Compound  Space group  Case  Theory  Remark  Highest Γ-point phonon frequency [cm-1]  experimental value
Ba2NI  R-3m  -  r²SCAN  without LO-TO splitting  333  -
Sb2Te3  I41md  cell parameters taken from In2Te3  PBEsol  without LO-TO splitting  145  unstrained Sb2Te3 (rhombohedral): highest zone-centre phonon = 165 cm⁻¹ (A1g mode)
Mg3ZnS2Se2  R3m  -  r²SCAN  without LO-TO splitting  387  -
Hf2PtS5Se  P3m1  -  rVV10  without LO-TO splitting  319  -
Ca2CuO3  Immm  +2% biaxial (100) strain at constant perpendicular cell length  HSE06  without LO-TO splitting  580  unstrained Ca2CuO3 (Immm): highest zone-centre phonon = 670 cm⁻¹ (powder, FTIR transmission)
TiW3B4  Pmm2  -  PBEsol  without LO-TO splitting  682  -
Ni2AuGa  P4/mmm  +2.4% (001) biaxial strain  PET-OMat-S (machine-learned potential)  without LO-TO splitting  222  -
Sr4Au4BiSb3  P-43m  -  PBEsol  without LO-TO splitting  153  -
Ca4SeTe3  Cmmm  -  LDA  without LO-TO splitting  247  -
Cs2CdSnBr6  Fm-3m  -  BEEF-vdW  without LO-TO splitting  153  -
SrCu2O4  I41/a  -  r²SCAN  without LO-TO splitting  678  -
Ta2VMoGa2  P-4m2  -  PET-OMat-S (machine-learned potential)  without LO-TO splitting  284  -
Cu2InGaS4  I-4  -  MACE-MPA-0 (machine-learned potential)  without LO-TO splitting  322  -
Zn2Sn2S3Se  R3m  -  PBEsol  without LO-TO splitting  323  -
ScTi2N2  Immm  -  PBEsol  without LO-TO splitting  582  -
Pd3SnSe5  R3  -  PBEsol  without LO-TO splitting  211  -
Ga5Al2P3Sb4  R3m  -3% (0001) biaxial strain  PET-OMAD-S (machine-learned potential)  without LO-TO splitting  422  -
YInSc2Ga2N6  Cm  -  PBEsol  without LO-TO splitting  701  -
LiSb3O4Br2  Amm2  cell parameters taken from LiSb3O4Cl2  r²SCAN  without LO-TO splitting  577  -
Sc3InN4  Pmmm  -1.2% biaxial strain in the (010) plane  PBEsol  without LO-TO splitting  622  -
Ba6Sr2MgCa3  Imm2  -  r²SCAN  without LO-TO splitting  122  -
MgCd7SSe7  P3m1  -1% biaxial strain in the (0001) plane  PET-OMAD-S+D3(BJ) (machine-learned potential)  without LO-TO splitting  314  -
Ca4La4IrRu  I4/mmm  +1% biaxial strain in the (001) plane  HSE06  without LO-TO splitting  212  -
SrCaRh4Sn4  Cmmm  -  PBEsol  without LO-TO splitting  233  -